[DFT-PBEsol] tetragonal Sr-Ni-Co-Sn compound SrNiCoSn2 (space group No. 129), biaxially strained by +1% in the (001) plane: atomic volume = 20.3 Å3/atom
[rev-vdW-DF2] monoclinic Sn2SeTe (space group No. 8), +1% strain applied along the [100] axis (remark: doubtful: the gap is so narrow that the bands may be inverted): electron effective mass = 0.18 m₀
[DFT (r2SCAN)] monoclinic BaSrBi4O12 (barium strontium bismuth oxide) (space group No. 12) (remark: doubtful): harmonic average of the effective mass of holes over crystal directions = 4.218 m₀
[SG4] PbSi4O9 (space group C2): atomic volume = 11.1 Å3/atom
[hybrid DFT (HSE06)] tetragonal Sr3V2Se7 (strontium vanadium selenide) (space group No. 139): calculated energy gap = 0.00 eV
[rVV10] monoclinic C2CuN2Se2 (space group No. 12), at p = 1 GPa (remark: doubtful): magnetic moment = 0.00 μ_B/atom
[hybrid DFT (HSE06)] trigonal Cd3Hg3S2Se4 (space group No. 156): ρ = 6.490 g/cm3, average nearest-neighbor distance ⟨dNN⟩ = 2.613 Å, length of lattice vector a = 4.302 Å, unit cell dimension c = 21.05 Å, ⟨d⟩ from the Hg site to its 4 NNs = 2.639 Å
[DFT (LDA)] hexagonal Ti-Co compound TiCo7 (space group No. 187): near-Fermi-level density of states (DOS, window half-width ≈ 0.2 eV) = 1.436 states/eV per atom, electron spin polarization in an energy window around EF = -20.79 %, maximum local spin moment = 1.290 Bohr magnetons
[DFT (r2SCAN)] orthorhombic TaNi2B4 (tantalum nickel boride) (space group No. 71), at p = 1.5 GPa: length of lattice vector a = 3.023 Å, unit-cell edge length b = 3.175 Å, unit cell dimension c = 12.44 Å, ρ = 9.501 g/cm3, average nearest-neighbor distance ⟨dNN⟩ = 1.934 Å, distance from boron to the closest atom in its first coordination shell = 1.760 Å
[HSE12s+SOC] ZrPtAl (space group P-62m), -1% uniaxial strain along [1-100]: calculated energy gap = 0.00 eV
[DFT (LDA)] tetragonal Mn-Ni-Al compound MnNiAl2 (space group No. 123) (remark: doubtful: it includes the strain energy of another functional's geometry): formation enthalpy = -0.40 eV per atom
[HSEsol] orthorhombic MnAs (manganese arsenide) (space group No. 62): calculated energy gap = 0.00 eV; vs observed: MnAs (P63/mmc): band gap = 0 eV (metallic, no gap)
[r²SCAN+D3(BJ)] monoclinic C5H5ClISb (space group No. 11): formation enthalpy = 0.08 eV per atom
[DFT (r2SCAN)] hexagonal ZrN (zirconium nitride) (space group No. 189): near-Fermi-level density of states (DOS, window half-width ≈ 0.2 eV) = 0.652 states/eV per atom, Voigt–Reuss–Hill shear modulus = 64.19 GPa, E_VRH = 175.4 GPa, C11 = 282.3 GPa, C12 = 232.3 GPa, C13 = 122.5 GPa; vs observed: ZrN (NaCl type, Fm-3m): shear modulus = 159 GPa; ZrN (fcc, Fm-3m): Young's modulus = 510 GPa
[DFT (r2SCAN)] orthorhombic Zr-Ni compound Zr2Ni3 (space group No. 64): Debye temperature (elastic) = 331.0 K
[DFT (r2SCAN)] rhombohedral In6GaP7 (indium gallium phosphide) (space group No. 146): atomic volume = 24.9 Å3/atom
[rev-vdW-DF2] monoclinic HfMoSn2Se8 (hafnium molybdenum tin selenide) (space group No. 12), biaxially strained by -2.25% in the (010) plane: atomic volume = 23.9 Å3/atom
[DFT (r2SCAN)] tetragonal Hf-Co-Cu compound Hf2Co2Cu (space group No. 127): atomic volume = 15.0 Å3/atom
[PBE0@PBE] anti-CdCl2-type Cs2O (space group R-3m), +3% biaxial strain in the (0001) plane, other dimensions held: calculated direct gap Eg,dir = 3.462 eV; vs observed: unstrained Cs2O (R-3m): smallest direct gap = 2.2 eV (powder, 4.2 K, optical absorption)
[DFT (r2SCAN)] trigonal Ni-Pd-Sn compound Ni2PdSn2 (space group No. 156), biaxially strained by +1% in the (0001) plane: calculated energy gap = 0.00 eV
[DFT (r2SCAN)] monoclinic Ta-Ti-W compound TaTiW4 (space group No. 12), ε = +1.6% along [010], all other strain components zero: near-Fermi-level density of states (DOS, window half-width ≈ 0.2 eV) = 0.694 states/eV per atom, energy relative to the unstrained structure = 5.100 meV atom⁻¹, uniaxial stress (tension positive) = 6.300 GPa
[mBEEF] Fr3CsBrCl3 (space group Amm2): calculated energy gap = 4.96 eV
[vdW-DF3-opt1] cubic PbS (lead sulfide) (space group No. 221), at p = 6 GPa: atomic volume = 21.7 Å3/atom; vs observed: PbS (Fm-3m) at ambient pressure: volume = 26.15 Å³/atom (diffraction)
[DFT (r2SCAN)] Au5BiO5 (space group C2/m): avg. 1NN shell distance (Au site) = 2.401 Å
[PET-OMAD-S (machine-learned potential)] orthorhombic GeSb2S2Te2 (space group No. 44): frequency of the lowest Γ-point optical mode (negative values denote imaginary frequencies) = -107.7 cm-1
[DFT (LDA)] tetragonal La-Cd-Sn compound La5Cd2Sn (space group No. 140), cell parameters taken from La5Zn2Sn: near-Fermi-level density of states (DOS, window half-width ≈ 0.4 eV) = 1.252 states/eV per atom
[DFT-PBEsol] tetragonal Cr-Ru-Sn compound Cr2Ru3Sn (space group No. 123), cell parameters taken from Cr2Ru3Al: near-Fermi-level density of states (DOS, window half-width ≈ 0.2 eV) = 1.169 states/eV per atom, electron spin polarization in an energy window around EF = 38.36 %, maximum local spin moment = 1.169 Bohr magnetons, magnetocrystalline anisotropy energy (MAE, easy axis positive) = -0.005 meV atom⁻¹, MAE density (easy axis if positive) = -0.060 MJ/m³, orbital contribution to the magnetic moment of the most magnetic element = 0.001 Bohr magnetons
[PET-MAD-S 1.6 (machine-learned potential)] Ag2ZnIn2S5 (space group Cm): formation enthalpy = -0.66 eV per atom
[PET-OMAD-S (machine-learned potential)] orthorhombic PbZrSe3 (lead zirconium selenide) (space group No. 62): Voigt–Reuss–Hill shear modulus = 14.21 GPa, E_VRH = 36.24 GPa, Poisson's ratio (Hill) = 0.275, vL (polycrystal) = 2.602 km s⁻¹, transverse elastic wave velocity in the polycrystal = 1.450 km s⁻¹, Debye temperature (elastic) = 161.6 K
[DFT (LDA)] V3N (space group P-6m2), on the lattice of Mn3N: calculated energy gap = 0.00 eV; vs observed: unstrained V3N (phase not stated): band gap = 0 eV (metallic, no gap)
[DFT (r2SCAN)] double perovskite Pb2FeMoO6, cell parameters taken from Ba2FeMoO6: magnetic moment = 0.40 μ_B/atom
[PET-OMat-S (machine-learned potential)] Ca5In (space group C2/m): B0 = 19 GPa